DFT results

crystal; space group; case; method; result; expt.
monoclinic ordered In0.5Ga0.5BAs2; Cm, monoclinic; at 5 GPa; r2SCANh; "theoretical direct band gap 0.988 eV; median optical transition energy 5.085 eV"; -
tetragonal YTaO4; P-4m2, tetragonal; -; GW (G₀W₀@PBE); theoretical direct band gap 4.072 eV; YTaO4 (C2/c): band gap = 5.0 eV (transmittance)
orthorhombic CaPbSn2O6; Pmm2, orthorhombic; at 12 GPa; DFT-r2SCAN; theoretical direct band gap 4.090 eV; -
monoclinic ScS2; C2/m, monoclinic; -; DFT-HSE06; "theoretical direct band gap 2.684 eV; VRH shear modulus G 41.28 GPa; Hill Young's modulus E_H 106.5 GPa; ν_H 0.290; speed of sound (longitudinal, polycrystalline) 6.725 km s⁻¹; polycrystalline shear wave velocity 3.655 km s⁻¹"; -
rhombohedral Zn2BiSbO6; R-3, rhombohedral; -; TASK; theoretical direct band gap 3.604 eV; -
orthorhombic CSe2; Cmce, orthorhombic; at 3 GPa; DFT (LDA); theoretical direct band gap 1.373 eV; -
BiGaO2S; P4mm; -; DFT-HSE06; "theoretical direct band gap 3.436 eV; orientationally averaged effective hole mass (harmonic average) 0.690 mₑ"; -
orthorhombic Tl2Pd3Se4; Fmmm, orthorhombic; -; LC-ωPBE; theoretical direct band gap 4.112 eV; -
AlGa4NP4; P1; -; DFT-HSE06; theoretical direct band gap 2.561 eV; -
trigonal In4Al2P5As; P3m1, trigonal; +1.6% biaxial strain in the (0001) plane, other dimensions held; vdW-DF3-opt2; theoretical direct band gap 0.538 eV; -
trigonal Li2CdSTe; P3m1, trigonal; +4.5% biaxial strain in the (0001) plane, other dimensions held; DD-RSH-CAM; theoretical direct band gap 2.603 eV; -
Ba2PbSn2O7; I4/mmm; at 10 GPa; DFT-HSE06; theoretical direct band gap 4.978 eV; -
orthorhombic ordered Sr0.5Ca0.5Y2O4; Amm2, orthorhombic; +2.4% biaxial strain in the (001) plane; DFT-HSE06; theoretical direct band gap 4.824 eV; -
1T-HfS2; P-3m1, trigonal; -; r2SCAN+D3(BJ); theoretical direct band gap 2.222 eV; -
triclinic Pb5GeO8; P-1, triclinic; +1% biaxial strain in the (001) plane; DFT-HSE06; theoretical direct band gap 3.378 eV; -
monoclinic RbAuI4O12; C2, monoclinic; -; M06-HF; theoretical direct band gap 10.08 eV; band gap = 2.5 eV